First-principles data

At the DFT (PBEsol) level, MoHfO₅ (C2/c, no. 15) (remark: doubtful: it relaxed to a cell whose proportions differ from the given one's by over 8%) shows an energy of formation of -2.56 eV per atom.
According to DFT (PBEsol), Ti₂Zr₂Hf₃N₇ (C2/m, no. 12) has an energy of formation of -1.87 eV per atom.
At the r2SCAN meta-GGA level, chalcopyrite silver aluminum selenide shows an energy of formation of -0.74 eV per atom.
According to r2SCAN meta-GGA, Al₆Ir₃Co₃Ta₄ (Fmm2, no. 42) (remark: doubtful: it includes the strain energy of another functional's geometry) has an energy of formation of -0.37 eV per atom.
At the DFT-LDA level, FeAl (Imma) (remark: doubtful: it includes the strain energy of another functional's geometry) shows an energy of formation of -0.29 eV per atom. Experimentally, FeAl (Pm-3m) has a formation enthalpy of -50 kJ/mol (thermochemical measurement).
According to r2SCAN+rVV10, V₃Ag₂S₆Te (P6̄2m, no. 189) (remark: doubtful: it includes the strain energy of another functional's geometry) has an energy of formation of -0.92 eV per atom.
At the DFT-LDA level, IrBa₃C₃N₃ (P6₃/m, no. 176) (remark: doubtful: it includes the strain energy of another functional's geometry) shows an energy of formation of -0.81 eV per atom.
According to DFT-LDA, ZnMgSiGeO₆ (Cm, no. 8) has an energy of formation of -2.43 eV per atom.
At the vdW-DF-C09 level, CdZn₃Ge₄N₈ (P1, no. 1) (remark: doubtful: it includes the strain energy of another functional's geometry) shows an energy of formation of -0.45 eV per atom.
According to MACE-MPA-0 (machine-learned potential), Al₂PtSr (R3̄m, no. 166) has an energy of formation of -0.75 eV per atom.
At the r2SCAN meta-GGA level, SnInLa₄Ge₄ (P4/m, no. 83) shows an energy of formation of -0.88 eV per atom.
At the BEEF-vdW level, Sr6Te5Se (C2/m) (remark: doubtful: it includes the strain energy of another functional's geometry) shows an energy of formation of -1.84 eV per atom.
At the rVV10 level, NiY₂Ge₂ (C2/m, no. 12) (remark: doubtful: it includes the strain energy of another functional's geometry) shows an energy of formation of -0.74 eV per atom.
At the DFT (PBEsol) level, ZrTiN2 (P-3m1) shows an energy of formation of -1.88 eV per atom.
According to r2SCAN+D3(BJ)-ATM+SOC, Ru₂NbTi (P4/mmm, no. 123) (remark: doubtful: it includes the strain energy of another functional's geometry) has an energy of formation of -0.54 eV per atom.
At the DFT-LDA level, Ca₂SrO₃ (P3̄m1, no. 164) (remark: doubtful: it includes the strain energy of another functional's geometry) shows an energy of formation of -3.24 eV per atom.
At the DFT-LDA level, WV₂Ge₆ (C222, no. 21) (remark: doubtful: it includes the strain energy of another functional's geometry) shows an energy of formation of -0.17 eV per atom.
According to r2SCAN+D3(BJ), Nb₂HfTe₆ (C2/m, no. 12) has an energy of formation of -0.62 eV per atom.
According to r2SCAN meta-GGA, In2Al (C2/c) has an energy of formation of 0.09 eV per atom.
According to PET-MAD-S 1.6+D3(BJ) (machine-learned potential), ZnAs₂F₁₂ (P1̄, no. 2) has an energy of formation of -2.36 eV per atom.
According to PET-OMat-S (machine-learned potential), Co₆Mn₅Ge (Immm, no. 71) has an energy of formation of -0.13 eV per atom.
At the DFT-LDA level, TiGe₂O₆ (C222, no. 21) shows an energy of formation of -2.28 eV per atom.
According to DFT (PBEsol), CdAg₄Ge₂S₇ (Cc, no. 9) has an energy of formation of -0.31 eV per atom.
According to r2SCAN+D3(BJ)-ATM, ZnMgBa₂Ge₂ (C2/m, no. 12) (remark: doubtful: it includes the strain energy of another functional's geometry) has an energy of formation of -0.56 eV per atom.
At the PET-OMat-S (machine-learned potential) level, tantalum arsenide (P6₃/mmc, no. 194) shows an energy of formation of -0.41 eV per atom.
According to MACE-MPA-0 (machine-learned potential), MoW₄Si₁₀ (C2/m, no. 12) has an energy of formation of -0.39 eV per atom.
At the r2SCAN+SOC level, Ca2LaRh (Cmcm) (remark: doubtful: it includes the strain energy of another functional's geometry) shows an energy of formation of -0.41 eV per atom.
According to PET-OMat-S (machine-learned potential), Ti₃HfSi₄ (Pmc2₁, no. 26) has an energy of formation of -0.77 eV per atom.
According to DFT (PBEsol), schreibersite (NiFe₂P) has an energy of formation of -0.47 eV per atom.
At the PET-OMat-S (machine-learned potential) level, Sn2Si5C (Pm) shows an energy of formation of 0.31 eV per atom.
According to HSE06+D3(BJ), a two-dimensional crystal of ReMo₂Se₆ (Cm, no. 8) (1 layer) (remark: doubtful: it includes the strain energy of another functional's geometry) has an energy of formation of -0.37 eV per atom.
At the r2SCAN meta-GGA level, Ca₁₀N₄SeS₃ (P1, no. 1) shows an energy of formation of -1.55 eV per atom.